Calculated properties

compound; space group; system; method; calculated band gap [eV]; experimental value
KSr2Cl5; I4/mcm; -; r²SCAN+rVV10; 5.8; -
Bi6O20P4Pb; P-1, No. 2; -; G0W0 with spin-orbit coupling; 4.8; -
C2KN2NaO2; R3m, No. 160; -; DFT-HSE06; 5.8; -
BaCu2P2; I4/mmm; -; rev-vdW-DF2; 0.0; -
CaNbO3(OH); P21; -; DFT-HSE06; 4.6; -
titanium nitride fluoride; Pmmn, No. 59; -; r²SCAN+rVV10; 0.9; -
yttrium oxysulfide; P6_3/mmc, No. 194; -; DFT-r2SCAN; 3.3; Y2O2S (P-3m1): band gap 4.6 eV
Al2PbS4; I-4, No. 82; -; r²SCAN+rVV10; 2.8; -
LiNbO3-type ZnSnO3; R3c; start: r²SCAN; GW (G0W0@r²SCAN); 3.6; band gap 3.4 eV
HZO; Pm, No. 6; -; DFT-r2SCAN; 4.2; -
I6MgPt; P312, No. 149; -; DFT-HSE06; 1.7; -
Mg3Ga2Si3N8; P-4; -; DFT-HSE06; 4.5; -
AsNa2O6Ta; Fm-3m, No. 225; -; DFT-HSE06; 4.6; -
CdSiAs2; P-4m2; -; DFT-HSE06; 0.3; CdSiAs2 (I-42d): band gap 1.6 eV
BeNb3Sn2Ta3; P-62m, No. 189; -; DFT-r2SCAN; 0.0; -
LaAuCd; P-62m; -; DFT-r2SCAN; 0.0; -